{"formula": "alpha-NbPd3", "case": "+2.4% biaxial strain in the (001) plane", "xc": "PET-MAD-S 1.6 (machine-learned potential)", "atomic volume [Å3/atom]": 15.7, "experimental value": "unstrained NbPd3 (I4/mmm): volume 15.01 Å³/atom (diffraction)"}
{"formula": "GaY4Zn3", "sg": "No. 166", "xc": "DFT (r2SCAN)", "atomic volume [Å3/atom]": 22.7}
{"formula": "FITeZr", "sg": "No. 160", "case": "R3m order with 40% unlike pairs", "xc": "PET-MAD-S 1.6+D3(BJ) (machine-learned potential)", "atomic volume [Å3/atom]": 25.0}
{"formula": "Al3As2Sb", "sg": "No. 164", "case": "P3m1 order with 33% unlike pairs", "xc": "TM", "atomic volume [Å3/atom]": 19.3}
{"formula": "WC-type NNb", "case": "at 1.5 GPa", "xc": "vdW-DF2", "atomic volume [Å3/atom]": 11.6, "experimental value": "NNb (P-6m2) at ambient pressure: volume 10.44 Å³/atom (diffraction)"}
{"formula": "Al2BaO6Zr", "sg": "No. 123", "xc": "MACE-MPA-0 (machine-learned potential)", "atomic volume [Å3/atom]": 10.9}
{"formula": "B2 AlRu", "case": "+0.8% biaxial strain in the (110) plane", "xc": "DFT (LDA)", "atomic volume [Å3/atom]": 13.1, "experimental value": "unstrained AlRu (Pm-3m): volume 13.39 Å³/atom (diffraction)"}
{"formula": "wurtzite CdTe", "sg": "No. 186", "xc": "PET-MAD-S 1.6 (machine-learned potential)", "atomic volume [Å3/atom]": 35.2, "experimental value": "CdTe (F-43m): volume 34.01 Å³/atom (diffraction)"}